BaW2O6(TeO3) (Pnma): theory against experiment

Volume. Experiment gives 14.80 Å³/atom (296 K, diffraction). Calculations give 14.44 Å³/atom with HSEsol and 14.92 Å³/atom with DFT-r2SCAN.